With DFT-r2SCAN, we obtain for ordered Cd₀.₂₅Zn₀.₇₅Se₀.₅Te₀.₅ (R3m) (+0.75% uniaxial strain parallel to [11-20]) (remark: without LO-TO splitting) a highest zone-center phonon frequency of 223 cm⁻¹.

Calculations on BN (P-6m2) (pressurized to 1.5 GPa) with r2SCAN+rVV10 (remark: without LO-TO splitting) yield a highest zone-center phonon frequency of 1375 cm⁻¹. Measurements on BN (hexagonal, AA' stacking, P63/mmc) at ambient pressure find a highest zone-centre phonon of 1366 cm⁻¹ (Raman spectroscopy).

Calculations on NiCuIn (Amm2) with DFT-r2SCAN (remark: without LO-TO splitting) yield a highest zone-center phonon frequency of 276 cm⁻¹.

With MEAM (force field), we obtain for Ti₃Pt₄ (I4/mmm) (under uniaxial strain of +1.6% in the [100] direction, other dimensions fixed) (remark: without LO-TO splitting) a highest zone-center phonon frequency of 314 cm⁻¹.

Calculations on IrAl7 (Cmmm) with DFT-HSE06 (remark: without LO-TO splitting) yield a highest zone-center phonon frequency of 390 cm⁻¹.

Calculations on Mg₃AuN (Pm-3m) with optB88-vdW (remark: without LO-TO splitting) yield a highest zone-center phonon frequency of 523 cm⁻¹.

With DFT-PBEsol, we obtain for MoPd₄ (I4/m) ((001) in-plane biaxial strain of +2%) (remark: without LO-TO splitting) a highest zone-center phonon frequency of 213 cm⁻¹.

Calculations on VW₃ (P4/mmm) with DFT-PBEsol (remark: without LO-TO splitting) yield a highest zone-center phonon frequency of 294 cm⁻¹.

With MACE-MPA-0 (machine-learned potential), we obtain for SrZn2O3 (Immm) (remark: without LO-TO splitting) a highest zone-center phonon frequency of 515 cm⁻¹.

With DFT-r2SCAN, we obtain for ordered HgS₀.₈Te₀.₂ (P3m1) (remark: without LO-TO splitting) a highest zone-center phonon frequency of 277 cm⁻¹.

Calculations on Sc2InGaN4 (Cmmm) with DFT-r2SCAN (remark: without LO-TO splitting) yield a highest zone-center phonon frequency of 648 cm⁻¹.

With MACE-MPA-0 (machine-learned potential), we obtain for Hf₂MoPd (P4/mmm) (remark: without LO-TO splitting) a highest zone-center phonon frequency of 172 cm⁻¹.